formula; space group; case; experimental value; functional; remark; result
Al2Si4Se11; P-1; -; -; r2SCANh; -; computed band gap Eg 2.52 eV
orthorhombic Fe4La2AsPN2; No. 38; FM ordering; -; optB88-vdW; -; magnetization M 0.00 Bohr magnetons per atom
tetragonal Lu2Pb2O5; No. 123; -; -; WC; -; E_form -2.38 eV/atom
cubic AuSn; No. 221; -; "AuSn (hexagonal, P63/mmc): Poisson's ratio 0.3 (resonance); AuSn (δ, P63/mmc): Young's modulus 71 GPa (bulk specimen, resonance)"; PBEsol; -; "DOS near EF (about ±0.2 eV) 0.418 states/eV per atom; average band velocity magnitude at EF 12.49 10⁵ m/s; Voigt–Reuss–Hill shear modulus 5.62 GPa; Hill Young's modulus EH 16.53 GPa; energy per atom referenced to the P63/mmc structure 151.3 meV/atom; VRH Poisson's ratio 0.470"
tetragonal PbGaV4; No. 123; -; -; PBEsol; -; E_form -0.01 eV/atom
tetragonal Nb4Ta3; No. 139; -; -; MACE-MPA-0 (machine-learned potential); without LO-TO splitting; highest optical phonon frequency at Γ 195 cm⁻¹
monoclinic Pt5Ir; No. 12; at 12 gigapascals; -; r2SCAN; -; "a-axis length 9.071 Å; unit-cell parameter b 2.743 Å; length of lattice vector c 7.749 Å; crystal density 22.22 g cm⁻³; average distance from each atom to its closest neighbor 2.710 Å; minimum first-shell distance around Pt 2.698 Å"
orthorhombic Cu3NiCo; No. 44; -; -; rMS-RPBEl; -; "DOS near EF (about ±0.2 eV) 0.467 states/eV per atom; spin polarization P close to the Fermi level -27.26 %; highest spin moment of any atom 1.865 μB"
tetragonal Co2Nb2SiGe; No. 115; ε_[001] = +2.4%, uniaxial; -; MS-PBEl; doubtful; average electron effective mass 0.22 m_e
orthorhombic Cr2MoC; No. 63; ε_[100] = -0.75%, uniaxial; -; r2SCAN; -; atomic volume 10.5 Å3/atom
Zr2Ni4ZnAl; P-3m1; -; -; r2SCAN-L; -; DOS near EF (about ±0.2 eV) 0.702 states/eV per atom
orthorhombic VTa7; No. 47; -1.6% (100) biaxial strain; -; PBEsol; -; "DOS near EF (about ±0.2 eV) 1.392 states/eV per atom; total energy per atom referenced to zero strain 6.890 meV/atom; mean in-plane stress (negative in compression) -4.262 GPa"
monoclinic CdTeSe2; No. 12; -; -; LDA; doubtful; average band velocity magnitude at EF 4.432 10⁵ m/s
monoclinic GaCoPt; No. 12; -; -; MACE-MPA-0 (machine-learned potential); without LO-TO splitting; highest optical phonon frequency at Γ 186 cm⁻¹
rhombohedral Mn2Ag2NiO6; No. 148; -; -; rSCAN; not the ground state; highest spin moment of any atom 2.886 μB
hexagonal aluminum monosulfide; No. 194; -; -; r2SCAN+D3(BJ); -; computed band gap Eg 1.72 eV
monoclinic C18H10Cl2Sb2; No. 14; -; -; HSE06+D3; -; "crystal density 2.032 g cm⁻³; average distance from each atom to its closest neighbor 1.299 Å; a-axis length 14.28 Å; unit-cell parameter b 7.829 Å; length of lattice vector c 7.970 Å; cell angle beta (conventional cell) 97.41 degrees"
Ba2OsP2; I4/mmm; at 2 GPa; -; PET-OMat-S (machine-learned potential); -; atomic volume 30.2 Å3/atom
cubic chromium disulfide; No. 227; -; -; rev-vdW-DF2; -; magnetization M 0.67 Bohr magnetons per atom
rhombohedral Zn2IrMgO6; No. 146; at 5 gigapascals; -; MN15-L; -; DOS near EF (about ±0.2 eV) 0.600 states/eV per atom
monoclinic BiLaH2I4; No. 12; -; -; PET-OMat-S+D3(BJ) (machine-learned potential); -; atomic volume 28.1 Å3/atom
Ag2Al3; I4/mmm; on the lattice of Ru2Al3; -; r2SCAN; -; "average distance from each atom to its closest neighbor 2.597 Å; average Ag-site bond length (14 nearest neighbors) 2.778 Å"
cubic Cs3PoF; No. 221; -; -; r2SCAN; -; atomic volume 41.2 Å3/atom
MgHgZn2TeSe3; P1; -; -; r2SCAN; -; total energy with respect to the Cm configuration with 67% unlike-atom pairs -6.589 meV/atom